Simulation summary

Ru2La2Ge2C [C2/m, monoclinic] by r²SCAN → volume 19.8 Å³/atom
C6H14Mo2N2O8S4Zn [P21, monoclinic] by r2SCAN+rVV10 → volume 11.1 Å³/atom; vs measured: volume 11.39 Å³/atom (93 K, diffraction)
Ba4GeAs4 [P42/nmc, tetragonal] by r2SCAN+rVV10 → volume 33.4 Å³/atom; vs measured: Ba4GeAs4 (P-43n): volume 33.56 Å³/atom (diffraction)
InCuK2Cl6 [Fm-3m, cubic] by r2SCAN+rVV10 → volume 24.7 Å³/atom
Ir3NiSb12 [R-3, rhombohedral] by r2SCAN+rVV10 → volume 24.9 Å³/atom
LaCaSr2 [P4mm, tetragonal] by r²SCAN → volume 48.4 Å³/atom
CuMgMn3O8 [C2/m] by r2SCAN+U → volume 11.0 Å³/atom
SrCu2Ga [R-3m] by r²SCAN → volume 20.7 Å³/atom; vs measured: volume 20.96 Å³/atom (diffraction)
MoNb3Ta [P-1, triclinic] by r²SCAN → volume 17.5 Å³/atom
Mg6ScLa2 [P6/mmm, hexagonal] by r²SCAN → volume 26.7 Å³/atom
ZrNbCo [Fmmm] by r²SCAN → volume 16.6 Å³/atom
Pd3V13 [Amm2, orthorhombic] by r²SCAN → volume 13.6 Å³/atom